First-principles data

GGA-PBEsol run on hexagonal Fe1 Si1 Ti1 (#189), Al substitutional on Si (next to 3 Fe and 6 Ti), 1 in every 9 substituted (remark: doubtful: the average over energy may be far from the value at the Fermi level itself, and can even change the other way) finished: D(E) averaged from about 0.4 eV below to about 0.4 eV above EF = 0.654 states/eV per atom, spin polarization around the Fermi energy = 26.87 %
GGA-PBEsol run on monoclinic Ge1 Ni2 Si1 (#11) finished: calculated E_gap = 0.00 eV
GGA-PBEsol run on orthorhombic Al1 O4 Sb1 (#30) finished: atomic volume = 10.2 Å³/atom
HSE run on rhombohedral O8 Sr3 V2 (#166), Te substitutional on vanadium, 1 in every 4 substituted finished: calculated max. energy gap near EF = 2.481 eV, calculated E_gap (HOMO-LUMO) = 0.000 eV; vs expt.: undoped O8 Sr3 V2 (R-3m): band gap 3.45 eV (powder, 295 K, UV-visible diffuse reflectance)